Simulation summary

[r2SCAN+U] Cr2Fe3O6 (P-1): calculated least direct gap = 2.33 eV
[r2SCANh] ilmenite silver metaantimonate (R-3): calculated least direct gap = 1.65 eV, calculated band gap with spin-orbit coupling = 1.58 eV, density = 6.72 g/cm³, energy above competing phases = 25 meV/atom; vs experiment: optical gap 2.5 eV (at room temperature, by spectroscopic ellipsometry, on a pressed pellet); AgSbO3 (Fd-3m): band gap 2.3 eV (powder, spectroscopic ellipsometry)
[HSE06 hybrid DFT] RuCa3LiO6 (R-3c): calculated least direct gap = 2.89 eV, density = 4.11 g/cm³
[HSE06 hybrid DFT] silver orthovanadate (Cmcm): calculated least direct gap = 2.86 eV, density = 5.67 g/cm³, energy above competing phases = 21 meV/atom
[HSE06 hybrid DFT] FeNaO3 (C2/m): calculated least direct gap = 2.76 eV
[r2SCAN meta-GGA] TaTiN3 (C2/m): calculated least direct gap = 1.06 eV
[r2SCAN meta-GGA] InAuBaO4 (P2/c): calculated least direct gap = 2.20 eV
[r2SCAN+D4] LiGa4GeSb3 (P-43m): calculated least direct gap = 0.52 eV
[r2SCAN+rVV10] RhC2O5 (R32): calculated least direct gap = 1.16 eV
[HSE06 hybrid DFT] pyrochlore-type scandium pyrosilicate: calculated least direct gap = 5.75 eV
[r2SCAN+U] InVO3 (Pcca): calculated least direct gap = 1.22 eV
[r2SCAN+rVV10] Ge2TeS6 (C2): calculated least direct gap = 2.15 eV